First-principles data

At the DFT-HSE06 level, L12 MnNi3 [Pm-3m] (-1.6% biaxial strain in the (001) plane) (remark: without LO-TO splitting) shows a highest zone-center phonon frequency of 301 cm⁻¹.
According to PET-OMat-S (machine-learned potential), Al6GaSb3As4 [C2/m] (remark: without LO-TO splitting) has a highest zone-center phonon frequency of 271 cm⁻¹.
At the DFT-HSE06 level, BiAuNaRb [Ama2] (remark: without LO-TO splitting) shows a highest zone-center phonon frequency of 152 cm⁻¹.
According to PET-MAD-S 1.6+D3(BJ) (machine-learned potential), Ru2SrO6 [P-31m] ((0001) plane strained biaxially by -4.5%, remaining dimensions unchanged) (remark: without LO-TO splitting) has a highest zone-center phonon frequency of 669 cm⁻¹. In the lab, unstrained Ru2SrO6 (layered hexagonal, Ru honeycomb, P-31m) shows a highest zone-centre phonon of 632.5 cm⁻¹ (powder, 300 K, polarized Raman).
According to DFT-r2SCAN, AlGa2AsSb2 [P3m1] (+2.25% [0001] uniaxial strain) (remark: without LO-TO splitting) has a highest zone-center phonon frequency of 323 cm⁻¹.
According to PET-OMAD-S (machine-learned potential), Ru2WNbTa2 [Cmmm] (+3% axial strain along [001] at fixed cross-section) (remark: without LO-TO splitting) has a highest zone-center phonon frequency of 215 cm⁻¹.
At the rVV10 level, PbSnSe2 [P6_3mc] (remark: doubtful: it relaxed to a cell whose proportions differ from the given one's by over 8%; without LO-TO splitting) shows a highest zone-center phonon frequency of 185 cm⁻¹.
According to PET-OMat-S (machine-learned potential), In4AsPSb2 [Cm] ([010], [100] shear strain component = +2.4%) (remark: without LO-TO splitting) has a highest zone-center phonon frequency of 281 cm⁻¹.